Calculated properties

rock-salt AlAs (Fm-3m); PET-MAD-S 1.6 (machine-learned potential); bulk modulus 87 GPa; vs measured: AlAs (zincblende, F-43m): bulk modulus = 77 GPa
rock-salt TiN (Fm-3m); GFN1-xTB (tight binding); bulk modulus 234 GPa; vs measured: bulk modulus = 282 GPa (powder, radial X-ray diffraction in a diamond-anvil cell at 54.7 degrees)
GaAl$_{2}$As$_{3}$ (P3m1); PBEsol; bulk modulus 72 GPa
IrRu$_{7}$Ge$_{2}$Si$_{6}$ (Pm); PET-OMat-S (machine-learned potential); bulk modulus 208 GPa
L12 TaRh$_{3}$; vdW-DF-cx; bulk modulus 295 GPa
MnFeCo2 (P4/mmm); PET-OMat-S (machine-learned potential); bulk modulus 159 GPa
Sr$_{2}$Y$_{2}$CP$_{2}$ (P-6m2); PBEsol; bulk modulus 58 GPa
AlB2N2P (P3m1); r2SCAN; bulk modulus 218 GPa
NdAuPb (P6$_{3}$mc); MACE-MPA-0 (machine-learned potential); bulk modulus 66 GPa
body-centered tetragonal zinc oxide; PET-MAD-S 1.6 (machine-learned potential); bulk modulus 138 GPa; vs measured: ZnO (P63mc): bulk modulus = 141.4 GPa
Sr$_{2}$F$_{3}$Cl (R3m); SevenNet-0 (machine-learned potential); bulk modulus 42 GPa
MnNbP2 (P-3m1); PET-OMat-S (machine-learned potential); bulk modulus 140 GPa